Simulation summary

Calculations on orthorhombic K2CuTaSe4 (Fddd) with DD-r2SCANH with spin-orbit coupling yield a calculated energy band gap of 3.5 eV.
With r2SCAN meta-GGA, we obtain for trigonal NaAgCdS2 (P3m1) a magnetization M of 0.0 μB per atom.
Calculations on InTe (Fm-3m) with r2SCAN+rVV10 yield an atomic volume of 30 Å³/atom. In the lab, it shows a volume of 29.22 Å³/atom (diffraction).
Calculations on hexagonal LiZnSb (P63mc) with r2SCAN with spin-orbit coupling yield a Rashba parameter at the conduction band minimum (r2SCAN) of 0.39 eV Å, a proportion of conduction band edge spin polarization along one axis, r2SCAN meta-GGA of 50 %, an overall proportion of CBM spin polarization along one axis from r2SCAN of 50 % and a valley splitting at the valence band maximum (r2SCAN) of 0.000 meV.
Calculations on trigonal YAgZnP2 (P3m1) (gap: HSE06, wavelength: 589, thickness: 500) with r2SCAN with independent particles and HSE06's gap yield an ion-clamped dielectric constant within the independent-particle approximation (IPA) of 13.35.
Calculations on cubic Ba2BiScO6 (Fm-3m) with r2SCAN meta-GGA yield a static εr of 27.
Calculations on cubic NaNiH3 (Pm-3m) with r2SCAN meta-GGA yield a mass density of 3.62 g/cc, an energy relative to competing phases of -11 meV/atom and a cohesive energy (E_coh) of 2.78 eV/atom.
With r2SCAN meta-GGA, we obtain for orthorhombic CeRuC2 (Cmcm) a magnetization M of 0.0 μB per atom.